| crystal | space group | case | theory | mean atomic volume [Å³ per atom] | lab value |
|---|---|---|---|---|---|
| Nb₅WCo₄ | P4/mmm | +0.75% [001] uniaxial strain | DFT (r2SCAN) | 15 | - |
| PbZrO₃ | R3̄ | +1% [0001] uniaxial strain | DFT (r2SCAN) | 17 | unstrained PbZrO3 (Pbam): volume 14.27 Å³/atom (100 K, diffraction) |
| KYHfTiO₆ | F4̄3m | - | hybrid DFT (HSE06) | 12 | - |
| SrTiN2O8 | C2/c | -2.4% biaxial strain in the (100) plane | DFT (r2SCAN) | 11 | - |
| Cu3Au-type TiPt₃ | - | - | OFR2 | 15 | volume 14.80 Å³/atom (diffraction) |
| NiAgCu₆ | Pmm2 | - | DFT (PBEsol) | 12 | - |
| Fe₅Si | P3̄m1 | ε_biax = +1% in the (0001) plane | WC | 11 | - |
| distorted-rutile NbO₂ | I4₁/a | at 3 GPa | PET-MAD-S 1.6 (machine-learned potential) | 12 | NbO2 (I41/a) at ambient pressure: volume 11.71 Å³/atom (diffraction) |